First-principles data

According to DFT-PBEsol, dibarium nitride (space group No. 166) has a density of states within about 0.2 eV of the Fermi level of 0.665 states/eV per atom and a mean Fermi velocity of 2.808 10⁵ m/s.

According to DFT-PBEsol, VTiSi4 (space group No. 22) has a density of states within about 0.2 eV of the Fermi level of 0.325 states/eV per atom.

According to DFT (r2SCAN), a slab cut parallel to the (010) plane of SnInAg2 (~10 Å thick, indexed on the ordered crystal's axes, outermost In replaced by Au) (remark: doubtful) has a density of states within about 0.2 eV of the Fermi level of 0.265 states/eV per atom.

At the DFT (LDA) level, CoFe3 (space group No. 51) shows a density of states within about 0.2 eV of the Fermi level of 0.840 states/eV per atom, a spin polarisation near the Fermi level of 13.13 % and a largest spin moment on one atom of 2.552 μB.

According to DFT-PBE, silicon carbide (space group No. 8) has a density of states within about 0.2 eV of the Fermi level of 0.169 states/eV per atom.

At the DFT-PBEsol level, the (100) surface of FeB-type TiSi (space group Pnma) (16.1 Å film) shows a density of states within about 0.2 eV of the Fermi level of 0.497 states/eV per atom.

According to DFT-PBE, a (010)-oriented TaTiGe2 surface (space group No. 38) (4.5 Å thick) has a density of states within about 0.2 eV of the Fermi level of 0.985 states/eV per atom.

At the DFT (LDA) level, Ru2Al3 (space group I4/mmm) shows a density of states within about 0.2 eV of the Fermi level of 0.263 states/eV per atom.

At the r2SCAN+D3(BJ) level, the (001) surface of Mg2Ag (space group I4/mmm) (20.2 Å film) (remark: doubtful: the k-mesh, or the interpolation on it, may be too coarse) shows a density of states within about 0.2 eV of the Fermi level of 0.263 states/eV per atom.

According to DFT-PBE, a (010)-oriented β-tungsten diphosphide surface (11.1 Å thick) has a density of states within about 0.2 eV of the Fermi level of 0.379 states/eV per atom.

According to r2SCAN+rVV10, a (111)-oriented antifluorite diiridium phosphide surface (9.7 Å thick) has a density of states within about 0.2 eV of the Fermi level of 0.306 states/eV per atom.

According to DFT (LDA), a two-dimensional structure of FeMnSSe (space group No. 25) (1-layer-thick film) (remark: doubtful) has a density of states within about 0.2 eV of the Fermi level of 0.856 states/eV per atom, a spin polarisation near the Fermi level of -38.72 % and a largest spin moment on one atom of 2.147 μB.

According to DFT-PBE, a (11-20)-oriented NbVN2 surface (space group No. 156) (4.7 Å thick) has a density of states within about 0.2 eV of the Fermi level of 0.511 states/eV per atom.

At the DFT (LDA) level, a slab cut parallel to the (100) plane of Co3PtPd2O6 (film thickness ~13 Å, plane indexed on the ordered lattice) shows a density of states within about 0.2 eV of the Fermi level of 0.448 states/eV per atom.

According to DFT-PBE, a (010)-oriented Sn2Zr surface (space group No. 70) (12.1 Å thick) has a density of states within about 0.2 eV of the Fermi level of 0.562 states/eV per atom.

At the DFT-PBE level, IrTiO4 (space group No. 65) shows a density of states within about 0.2 eV of the Fermi level of 0.393 states/eV per atom, a shear modulus (Hill average) of 98.22 GPa and a Young's modulus (Hill average) of 259.0 GPa.

At the DFT (r2SCAN) level, a (100)-oriented Co2La2O3Se2 surface (space group No. 139) (4.0 Å thick) (remark: not the ground state) shows a density of states within about 0.2 eV of the Fermi level of 0.396 states/eV per atom, a spin polarisation near the Fermi level of 9.14 % and a largest spin moment on one atom of 2.175 μB.

According to DFT-PBEsol, a (110)-oriented iron monoaluminide surface (space group No. 221) (8.1 Å thick) has a density of states within about 0.2 eV of the Fermi level of 0.985 states/eV per atom, a spin polarisation near the Fermi level of -58.67 % and a largest spin moment on one atom of 2.178 μB.

According to DFT-PBEsol, the (100) surface of HfZrTi2N4 (space group I4/mmm) (11.0 Å film) has a density of states within about 0.2 eV of the Fermi level of 0.402 states/eV per atom.

At the DFT (r2SCAN) level, the (110) surface of Ru2Pt2NiAl5 (space group P4mm) (4.4 Å film) shows a density of states within about 0.2 eV of the Fermi level of 0.651 states/eV per atom.

According to DFT (LDA), B27 iron monoboride has a density of states within about 0.2 eV of the Fermi level of 0.830 states/eV per atom, a spin polarisation near the Fermi level of -65.68 % and a largest spin moment on one atom of 1.309 μB. Experiment gives it an ordered moment of 1.1 μB (for Fe, 4 K, magnetisation).

At the DFT-PBEsol level, Co2NiSi6 (space group No. 164) shows a density of states within about 0.2 eV of the Fermi level of 0.225 states/eV per atom.

At the DFT (LDA) level, a (110)-oriented niobium surface (13.8 Å thick) shows a density of states within about 0.2 eV of the Fermi level of 1.341 states/eV per atom.

At the DFT-PBEsol level, a (111)-oriented L12 scandium trialuminide surface (9.4 Å thick) (remark: doubtful) shows a density of states within about 0.2 eV of the Fermi level of 0.492 states/eV per atom.

At the DFT-PBE level, GaZnNi2 (space group No. 123) shows a density of states within about 0.2 eV of the Fermi level of 0.524 states/eV per atom and a mean Fermi velocity of 5.332 10⁵ m/s.

At the LDA (VWN) level, a slab cut parallel to the (0001) plane of ruthenium (~11 Å thick, outermost Ru replaced by Ir) shows a density of states within about 0.2 eV of the Fermi level of 1.091 states/eV per atom.

According to DFT-PBEsol, a (110)-oriented FeRuTaSc surface (space group No. 99) (8.7 Å thick) has a density of states within about 0.2 eV of the Fermi level of 0.861 states/eV per atom, a spin polarisation near the Fermi level of -19.73 % and a largest spin moment on one atom of 0.718 μB.

According to DFT-PBEsol, the (001) surface of CrSb2 (space group Pnnm) (4.7 Å film) has a density of states within about 0.2 eV of the Fermi level of 0.507 states/eV per atom, a spin polarisation near the Fermi level of 47.19 % and a largest spin moment on one atom of 3.449 μB.

According to DFT (LDA), MoTa (space group No. 65) has a density of states within about 0.2 eV of the Fermi level of 0.710 states/eV per atom and a mean Fermi velocity of 6.606 10⁵ m/s.

At the PBE+D3(BJ) level, a two-dimensional structure of SbVSe4 (space group No. 10) (2L) shows a density of states within about 0.2 eV of the Fermi level of 0.494 states/eV per atom and a largest spin moment on one atom of 0.548 μB.

According to DFT (r2SCAN), Sn4Ni3 (space group No. 12) has a density of states within about 0.2 eV of the Fermi level of 0.382 states/eV per atom.

According to DFT (r2SCAN), a (11-20)-oriented NbTiC2 surface (space group No. 166) (6.2 Å thick) has a density of states within about 0.2 eV of the Fermi level of 0.566 states/eV per atom.